Calculated properties

At the WC level, orthorhombic CaLaLiSSe2 (space group Cmcm, no. 63) shows a calculated minimum vertical band gap of 1.799 eV. At the PET-OMat-S (machine-learned potential) level, Sr2Au3ZnGa4 (space group P-4m2) shows an average volume per atom of 21.9 Å3/atom. At the optB88-vdW level, tetragonal Zn8Sn (space group I4/mmm, no. 139) shows a DOS within ~0.2 eV of EF of 0.285 states/eV per atom. According to PBEsol, rhodochrosite (manganese carbonate) (-2% uniaxial strain parallel to [0001]) has a net magnetic moment μ of 0.00 μ_B/atom. At the HSE06 level, rhombohedral LaCrH6 (space group R-3m, no. 166) shows a calculated electronic band gap of 2.42 eV. In experiments on PbO (P4/nmm), the smallest direct gap is 2.84 eV (300 K, optical absorption). At the DD-r²SCANH level, hexagonal lead(II) oxide (space group P63mc, no. 186) shows a calculated minimum vertical band gap of 3.192 eV. According to PET-OMat-S (machine-learned potential), hexagonal Sc3IrCuNiAl3 (space group P-62m, no. 189) (remark: without LO-TO splitting) has an ω_max(Γ) of 348 cm^-1. According to r2SCAN, cubic Ti7Te (space group Fm-3m, no. 225) has a DOS within ~0.2 eV of EF of 1.307 states/eV per atom, a Voigt–Reuss–Hill shear modulus of 40.34 GPa, an E_Hill of 108.6 GPa, an elastic stiffness coefficient c11 of 132.3 GPa, an elastic stiffness coefficient c12 of 109.7 GPa and an elastic stiffness coefficient c44 of 87.45 GPa.